Computed values

HSE06 hybrid DFT gives SrAlSbO (No. 186) a calculated minimum direct band gap of 2.56 eV and a calculated electronic band gap E<sub>g</sub> with SOC included of 1.90 eV.
HSE06+D3 predicts that GeO2 (P63/mmc) has a calculated minimum direct band gap of 3.18 eV, a calculated electronic band gap E<sub>g</sub> with SOC included of 2.72 eV, a mass density of 5.44 g/cm^3 and a decomposition energy (negative if stable) of 853 meV atom⁻¹. As measured, GeO2 (amorphous) has an optical gap of 5.6 eV (absorption edge, fused glass). As measured, GeO2 (phase not stated) has a density of 4.25 g/cm³. As measured, GeO2 (rutile, P42/mnm) has a band gap of 4.68 eV (10 K, optical absorption).
HSE06 hybrid DFT gives Li<sub>3</sub>InSe<sub>2</sub>Cl<sub>2</sub> (No. 115) a calculated minimum direct band gap of 3.13 eV and a calculated electronic band gap E<sub>g</sub> with SOC included of 3.01 eV.
r2SCAN meta-GGA gives NaHf<sub>2</sub>N<sub>3</sub> (No. 139) a calculated minimum direct band gap of 2.13 eV.
HSE06 hybrid DFT gives barium thorium oxide (BaThO<sub>3</sub>) (No. 62) a calculated minimum direct band gap of 5.54 eV and a calculated electronic band gap E<sub>g</sub> with SOC included of 5.05 eV.
HSE06 hybrid DFT predicts that bismuth disulfide (BiS<sub>2</sub>) (No. 36) has a calculated minimum direct band gap of 1.70 eV.
HSE06 hybrid DFT gives AuP<sub>5</sub>O<sub>13</sub> (No. 4) a calculated minimum direct band gap of 3.05 eV and a calculated electronic band gap E<sub>g</sub> with SOC included of 2.94 eV.
r2SCAN+U gives Ba3Cu3Sc4O12 (I4/mcm) a calculated minimum direct band gap of 2.32 eV.
HSE06 hybrid DFT gives Sr<sub>2</sub>BeSb<sub>2</sub> (No. 132) a calculated minimum direct band gap of 0.44 eV.
HSE06 hybrid DFT gives Ag2BiCuAl4O12 (Immm) a calculated minimum direct band gap of 2.32 eV.
r2SCAN+rVV10 gives NdHTe (No. 129) (remark: 4f levels left out) a calculated minimum direct band gap of 0.15 eV.
HSE06 hybrid DFT gives KAl<sub>7</sub>Si<sub>2</sub>F<sub>30</sub> (No. 15) a calculated minimum direct band gap of 9.44 eV.
HSE06 hybrid DFT gives Zn7Ge(SH)8Cl8 (P1) a calculated minimum direct band gap of 4.52 eV and a calculated electronic band gap E<sub>g</sub> with SOC included of 4.43 eV.
HSE06 hybrid DFT gives KCuPtS<sub>3</sub> (No. 193) a calculated minimum direct band gap of 2.03 eV and a calculated electronic band gap E<sub>g</sub> with SOC included of 1.60 eV.
HSE06 hybrid DFT predicts that beryllium tungstate (BeWO<sub>4</sub>) (No. 152) has a calculated minimum direct band gap of 6.47 eV and a calculated electronic band gap E<sub>g</sub> with SOC included of 6.42 eV.
HSE06 hybrid DFT predicts that RbNaLu2O4 (P-6m2) has a calculated minimum direct band gap of 5.22 eV and a calculated electronic band gap E<sub>g</sub> with SOC included of 5.17 eV.